Computed values

According to PET-OMat-S+D3(BJ) (machine-learned potential), rhombohedral H6VO3F3 (R3m) (pressure: 3 GPa) has an atomic volume of 8.7 Å3/atom.
According to MS-PBEl, cubic ordered Cd0.75Zn0.25S (P-43m) has an atomic volume of 24.5 Å3/atom.
At the HSE06+D3(BJ) level, C3Cl3N3 (C2/c) shows an atomic volume of 17.4 Å3/atom. In experiments on C3Cl3N3 (Pmmn), the volume is 21.63 Å³/atom (diffraction).
At the DFT (PBEsol) level, monoclinic PbSn5Te6 (C2/m) shows an atomic volume of 31.3 Å3/atom.
According to rev-vdW-DF2, monoclinic MnPdO4 (C2/m) has an atomic volume of 11.1 Å3/atom.
At the DFT (PBEsol) level, tetragonal BaSr2AlO4F (I4/mcm) ((110) plane strained biaxially by -1.6%) shows an atomic volume of 14.2 Å3/atom.
According to PET-MAD-S 1.6 (machine-learned potential), zircon-type ScVO4 (I41/amd) has an atomic volume of 11.8 Å3/atom. In the lab, it shows a volume of 11.79 Å³/atom (296 K, diffraction).
At the rev-vdW-DF2 level, triclinic InSeCl7 (P1) (pressure: 3 GPa) shows an atomic volume of 24.3 Å3/atom.
According to DFT (PBEsol), Sc2FeVO6 (R3) (remark: doubtful) has an atomic volume of 10.5 Å3/atom.
At the hybrid DFT (HSE06) level, rhombohedral Ba2PtCu (R3m) shows an atomic volume of 37.9 Å3/atom.
At the PET-OMat-S (machine-learned potential) level, orthorhombic Al2ZnN (Cmcm) shows an atomic volume of 12.3 Å3/atom.
At the r2SCAN+D3(BJ) level, trigonal TiPt3S3Se5 (P3m1) shows an atomic volume of 20.6 Å3/atom.